When PdSe2 (Pbca) (-1% uniaxial strain along [100]) is calculated with PBEsol, the calculated band gap is 0.00 eV. As measured, unstrained PdSe2 (layered pentagonal, Pbca) has a band gap of 0.5 eV (optical transmission and reflection). We ran LDA+SOC on ZnV₅ (Cmmm) and found that its density of electronic states g(E) within roughly 0.4 eV on either side of the Fermi level is 1.152 states/eV per atom. We ran MACE-MPA-0 (machine-learned potential) on Ba2Y2O5 (Ima2) and found that its bulk modulus K is 84 GPa. We ran MACE-MPA-0 (machine-learned potential) on BiTl₂Ag₃O₆ (C2/m) and found that its volume per atom is 17.5 Å3/atom. We ran r2SCAN+D3(BJ) on HfSe3 (P21/m) (+1.5% uniaxial strain along [010]) (remark: without LO-TO splitting) and found that its top zone-centre optical mode is 294 1/cm. Experiment gives unstrained HfSe3 (P21/m) a highest zone-centre phonon of 296 cm⁻¹ (298 K, Ag mode, Raman). When AlFeMnW (F-43m) (+2% (001) biaxial strain, out-of-plane dimension fixed) is calculated with r²SCAN, the density of electronic states g(E) within roughly 0.2 eV on either side of the Fermi level is 0.144 states/eV per atom, the strain energy per atom is 18.48 meV atom⁻¹ and the mean in-plane normal stress in the tension-positive convention is 11.51 GPa. When In₂CdPt₉ (P-3m1) is calculated with PBEsol, the longitudinal sound velocity vl (polycrystalline) is 4.200 km/s, the S-wave velocity of the polycrystalline material is 1.975 km/s and the elastic-constant Debye temperature TD is 263.5 K. When AlN (Fm-3m) (-1.2% biaxial strain in the (001) plane) is calculated with r2SCANh, the calculated minimum direct energy gap is 7.496 eV. When AlN (F-43m) is measured, the smallest direct gap is 5.93 eV (film, spectroscopic ellipsometry). When TlBa₂CsI₆ (R3) is calculated with PBEsol, the bulk modulus K is 12 GPa. We ran r²SCAN on Cd₄SeSPo₂ (I-4) (remark: without LO-TO splitting) and found that its top zone-centre optical mode is 252 1/cm. We ran PBEsol on Co₂MnGd₂ (Immm) and found that its lattice parameter a is 3.921 Å, its length of lattice vector b is 5.193 Å, its lattice parameter c is 8.453 Å, its volumetric mass density is 9.402 g/cc and its mean distance to the closest neighbouring atom is 2.564 Å. We ran PBEsol+DMFT on Ni₂PtIrGe₂ (P4mm) and found that its highest long-lived on-site d-electron moment in the paramagnetic (PM) phase is 0.070 Bohr magnetons, its largest instantaneous d-shell magnetic moment is 0.976 Bohr magnetons and its quasiparticle mass enhancement is 1.213. We ran PBEsol on Y₂SiSe (R-3m) (cell parameters taken from Sc₂SiSe) and found that its room-temperature resistivity is 28.0 μΩ-cm. When ZnRuSr (P-6m2) is calculated with HSE06, the density of electronic states g(E) within roughly 0.2 eV on either side of the Fermi level is 0.544 states/eV per atom, the ⟨vF⟩ is 5.096 10⁵ m/s, the Hill shear modulus is 26.73 GPa, the polycrystalline Young's modulus (Hill) is 69.67 GPa, the single-crystal elastic constant C11 is 119.1 GPa and the single-crystal elastic constant C12 is 68.20 GPa. We ran EAM (force field) on Ag₅CuPt₂ (I4/mmm) and found that its volume per atom is 15.4 Å3/atom. We ran SG4 on GaAl₂B₆ (R-3m) and found that its min. optical phonon freq. at Γ (imag. as negative) is 162.7 1/cm.